zinc-blende Si0.5Ge0.5 by PET-OMAD-S (machine-learned potential) -> Hill-averaged shear modulus GH 46.44 GPa, isotropic Young's modulus in the Voigt–Reuss–Hill (VRH) scheme 115.9 GPa, elastic constant C11 120.8 GPa, elastic constant C12 54.39 GPa, elastic constant C44 58.12 GPa, Poisson's ratio (Hill) 0.248
tetragonal SiS2 by LDA -> mean atomic volume 20.7 A^3/atom; vs experiment: volume 21.34 Å³/atom (diffraction)
rhombohedral lead cadmium telluride PbCdTe2 in R-3m, under biaxial strain of -0.5% in the (0001) plane by PBE (remark: doubtful) -> density of states within about 0.2 eV of the Fermi energy 0.100 states/eV per atom
orthorhombic GeSc2Se2Te2 in Imm2 by PBEsol (remark: doubtful: the gap is so narrow that the bands may be crossed or inverted) -> theoretical bandgap 0.05 eV